Computed values

Formula	Symmetry	expt.	Theory	Result
AgAl<sub>3</sub>As<sub>2</sub>Te<sub>2</sub>	Cm, No. 8	-	HSE06 hybrid DFT	calculated band gap 0.87 eV
antiperovskite Nd3InN	Pm-3m	volume 24.70 Å³/atom (diffraction)	r2SCAN meta-GGA	volume 25.4 Å³/atom
SbTe	P-3m1, No. 164	-	r2SCAN, from the Fermi surface	mean plasma frequency 0.45 eV
Ba<sub>3</sub>SrO<sub>4</sub>	Pm-3m, No. 221	-	r2SCANh	formation energy -2.77 eV/atom